DFT results

At the OFR2 level, C10H10F4N2Zn (P21/c) (remark: doubtful: it includes the strain energy of another functional's geometry) shows an energy of formation of -0.48 eV per atom.
At the PET-OMat-S (machine-learned potential) level, Au2CuSn (P4/mmm) shows an energy of formation of -0.01 eV per atom.
According to PET-MAD-S 1.6 (machine-learned potential), Cd5ZnS2Te4 (P3m1) has a bulk modulus of 44 GPa.
At the DFT (LDA) level, IrPtNi2Si5 (Imm2, no. 44) (remark: doubtful: it includes the strain energy of another functional's geometry) shows an energy of formation of -0.43 eV per atom.
According to HLE16, N (C2/m, no. 12) has a calculated band gap of 7.84 eV. Measurements on N2 (Pa-3) find an optical gap of 8.5 eV (film, 6 K, VUV absorption).
At the DFT (r2SCAN) level, HfFe2Al (Fm-3m, no. 225) (remark: doubtful: the run may have ended in a false, metastable or unconverged electronic or spin state) shows a volume of 14.5 Å³ per atom.
According to r2SCAN+D3(BJ), SrPbCl6 (R-3m) has a calculated smallest direct gap of 1.391 eV.
According to DFT (PBEsol), Y2Al3InN6 (P1, no. 1) has an onset of strong absorption (10 per μm) of 3.247 eV, a reflectance at 589 nm of 21.95 %, a refractive index at 589 nm of 2.763, an extinction coefficient at 589 nm of 0.000, a refractive index at 193 nm of 1.956 and an extinction coefficient at 193 nm of 1.760.
According to DFT (LDA), Hg2Zn3S5 (R3m) (-2% uniaxial strain along [1-100]) has a calculated smallest direct gap of 0.403 eV.
According to DFT (r2SCAN), Au4In3Sn3Sb2 (R3m, no. 160) ((0001) in-plane biaxial strain of -0.5%) has a volume of 25.0 Å³ per atom.
According to SG4, alpha-PbO (P4/nmm, no. 129) has a mean electron mass of 0.31 electron masses.
At the EAM (force field) level, Ni2Cu4Al (R3m, no. 160) ((0001) in-plane biaxial strain of -2.4%) shows an energy relative to the unstrained cell of 11.02 meV/atom and a mean in-plane stress, positive in tension of -6.709 GPa.
According to r2SCAN+rVV10, Ca3Ag2Sn2As4 (P-3m1, no. 164) ((0001) in-plane biaxial strain of +0.5%) has a volume of 25.4 Å³ per atom.
According to DFT (LDA), C40 CrSi2 (P6_222, no. 180) has a calculated band gap of 0.31 eV. When CrSi2 (P6222) is measured, the band gap is 0.3 eV (300 K).
According to hybrid DFT (HSE06), CsCl-type MgLa has an energy of formation of -0.16 eV per atom. Experimentally, it has a formation enthalpy of -17.991 kJ/mol (298 K).
At the PET-OMat-S (machine-learned potential) level, NiTaMo4 (Cmmm, no. 65) shows an energy of formation of 0.10 eV per atom.